Computed values

[DFT (PBE)] Co2 Fe1 Se4(0 0 1) (space group C2/m, monoclinic), film thickness 5.4 Å: work function φ = 5.1 eV
[DFT (PBEsol)] Al8 As7 Sb1 (space group C2, monoclinic), Pb_Al (site 2 of 4), substituted fraction x = 1/16 (remark: doubtful: the moment doesn't fit the electron count, so bands are partly filled on this k-mesh): total magnetic moment per cell = 0.666 μ_B, max. atomic spin moment m_s = 0.063 μ_B
[rSCAN] Si4 Ta1 Ti1(0 1 0) (space group P2_1/m, monoclinic), film thickness 5.4 Å: density of states N(E) averaged over approximately E_F ± 0.2 eV = 0.465 states/eV per atom
[vdW-DF-cx] SnPtSSe3 (space group P3m1), neutral Sn-on-Pt antisite, 24-atom cell, from the pure elements (remark: doubtful: it includes the strain energy of another functional's geometry): E_form = -0.3 eV
[r2SCAN meta-GGA] half-Heusler YAuSn(1 1 0), film thickness 11.7 Å: specific surface energy = 1.4 J m-2
[MACE-MPA-0 (machine-learned potential)] ferroelectric lithium tantalate: atomic volume = 11 Å^3/atom [observed: volume = 10.56 Å³/atom (diffraction)]
[DFT (PBEsol)] Ge3Sc2Se3Te3 (space group P-1), As substituting for Se (6-fold site), 1 in 9: substitution energy = 0.7 eV
[vdW-DF] L12 Fe3Ni(1 1 1), film thickness 4.0 Å: net magnetic moment μ = 2.2 μB/atom
[PET-OMAD-S+D3(BJ) (machine-learned potential)] S1 Se1 Sn1 (space group P3m1, trigonal), sheet, number of layers: 2: cleaving energy = 0.6 J m-2
[DFT (PBEsol)] As3 Li4 Mg4 P1 (space group P-43m, cubic): calculated density = 2.776 g/cm³, mean nearest-neighbor separation = 2.626 angstrom, a-axis length = 6.107 angstrom, average distance between P and its 8 nearest neighbours = 2.621 angstrom, average distance between As and its 8 nearest neighbours = 2.652 angstrom
[DFT (PBEsol)] Nb2SC MAX phase(11-20), film thickness 6.5 Å: mean nearest-neighbor separation = 2.224 angstrom, slab thickness d between the centres of the outermost atoms = 5.444 angstrom, shortest interatomic distance d_min = 2.105 angstrom
[PBE+D3(BJ)] Bi1 Sb3 Se1 Te5 (space group Cm, monoclinic), sheet, number of layers: 2: calculated lowest direct bandgap = 0.400 eV